Computed values

GGA-PBEsol run on Zn2InAl3O8 [R-3m], [1-100]–[0001] shear strain: +1.2% (remark: doubtful) finished: hole effective mass m_h* harmonically averaged over directions = 1.742 m_e
SCAN run on CoNi5O6 [P-3m1], under biaxial strain of +2.4% in the (0001) plane finished: net spin moment = 0.08 μB/atom
PW91 run on monoclinic ZrO2 [P21/c], at a pressure of 7.5 GPa finished: enthalpy relative to the P42/nmc phase = -7.330 meV atom⁻¹
rev-vdW-DF2 run on ZnSnPAs [Pmm2], uniaxial strain ε = +0.5% along [010] (remark: without LO-TO splitting) finished: top zone-centre optical mode = 301 cm^-1
GGA-PBEsol run on CeRhCd2In3 [P-4m2], under biaxial strain of +3% in the (100) plane, other dimensions fixed finished: mean distance to the closest neighbouring atom = 2.898 angstrom, shortest Rh–neighbor distance in the first coordination shell = 2.715 angstrom, distance from Rh to its farthest first-shell neighbor = 2.820 angstrom
SevenNet-0 (machine-learned potential) run on MgCdZn2O4 [P3m1], P3m1 chemical order, 20% hetero-pairs finished: volume = 13.4 Å³ per atom
GGA-PBE run on LaBiGa2O6 [P4/mmm], at a pressure of 3 GPa (remark: doubtful) finished: effective mass of electrons = 0.43 m_e
r²SCAN run on TiSSe, atomically thin sheet, uniaxial strain of +3% in the sheet plane, transverse to the shortest primitive vector finished: work function Φ = 5.52 eV
GGA-PBEsol run on In5P3As2 [R3m] finished: volume = 26.5 Å³ per atom
PBE+D3(BJ) run on CdHg2Zn2S5 [Imm2], under biaxial strain of -0.75% in the (010) plane finished: hole effective mass m_h* harmonically averaged over directions = 0.241 m_e
PBE0 run on ordered W0.5Mo0.5Se2 [Pmmn] finished: calculated minimum direct band gap = 2.325 eV [experiment: W0.5Mo0.5Se2 (alloy, P63/mmc): smallest direct gap 1.56 eV (optical absorption at room temperature)]
GGA-PBEsol run on ordered Ta0.5Nb0.5P [P-6m2] (remark: without LO-TO splitting) finished: top zone-centre optical mode = 396 cm^-1
GGA-PBEsol run on ordered In0.2Al0.8N [R3m] finished: formation energy = -1.13 eV per atom
PBE+D3(BJ) run on CdSn2ZnO4 [P4mm] finished: formation energy = -1.14 eV per atom
GGA-PBE run on V4PdAs [P4/mcc] finished: volume = 14.5 Å³ per atom
LDA run on NbMo2WS8 [P-6m2] (remark: doubtful: it includes the strain energy of another functional's geometry) finished: formation energy = -1.11 eV per atom
PET-OMat-S (machine-learned potential) run on InGaAl2O6 [R3], under biaxial strain of +1.6% in the (0001) plane finished: strain energy = 6.970 meV atom⁻¹, mean in-plane stress σ_∥ (positive = tensile) = 6.781 GPa
LAK run on NbBi [I41md] finished: lowest optical-branch frequency at the BZ center (negative for an imaginary mode) = 72.27 cm^-1
PET-OMAD-S (machine-learned potential) run on Ca2Zn3Se2Te3 [R3m] finished: volume = 30.3 Å³ per atom
r²SCAN run on CrMn2GaN [P4/mmm] (remark: doubtful) finished: density of states N(E) averaged over approximately E_F ± 0.2 eV = 0.554 states/eV per atom, degree of spin polarisation around E_F = -7.78 %, maximum local spin moment = 2.706 Bohr magnetons
RPBE run on GeSb2Se4, atomically thin sheet, uniaxial strain of -2% in the sheet plane, transverse to the shortest primitive vector (remark: doubtful) finished: IP = 4.66 eV
rVV10 run on YCl [P-3m1] (remark: doubtful: the cell is unstable against strain in DFT) finished: compression modulus = 30 GPa
GGA-PBE run on HfSnSi2O8 [Immm] finished: formation energy = -2.36 eV per atom
GW (G0W0@PBE) run on ordered KCl0.5Br0.5 [P4/mmm], at a pressure of 4.5 GPa finished: calculated minimum direct band gap = 7.713 eV
optB88-vdW run on Co2RhPt [P3m1] finished: net spin moment = 1.04 μB/atom
r²SCAN run on BaSr2Zr3O9 [P-3m1] finished: theoretical density = 5.576 g/cm3, mean distance to the closest neighbouring atom = 2.246 angstrom, a = 5.897 angstrom, unit cell dimension c = 7.220 angstrom, average distance from the Zr site to its 6 nearest neighbors = 2.085 angstrom
GGA-PBEsol run on Ag2I3 [R-3c] finished: volume = 30.4 Å³ per atom
GGA-PBEsol run on ordered NbAs0.5P0.5 [Imm2], +1.5% uniaxial deformation along [001], cell otherwise fixed finished: mean distance to the closest neighbouring atom = 2.552 angstrom, shortest As–neighbor distance in the first coordination shell = 2.597 angstrom, distance from As to its farthest first-shell neighbor = 2.619 angstrom
GGA-PBEsol run on wurtzite GaAs [P63mc], -1% biaxial strain in the (10-10) plane finished: strain energy = 2.172 meV atom⁻¹, mean in-plane stress σ_∥ (positive = tensile) = -1.562 GPa
revPBE run on Ba3TaTi2O9 [P4/mmm], -3% uniaxial strain along [100] (remark: doubtful) finished: density of states N(E) averaged over approximately E_F ± 0.4 eV = 0.191 states/eV per atom, degree of spin polarisation around E_F = 9.30 %
HSE06@PBE run on LiH2N [I-4], at a pressure of 2 GPa finished: calculated minimum direct band gap = 5.288 eV
GGA-PBE run on Y2PBrCl2 [Pmmm] finished: density of states N(E) averaged over approximately E_F ± 0.2 eV = 0.252 states/eV per atom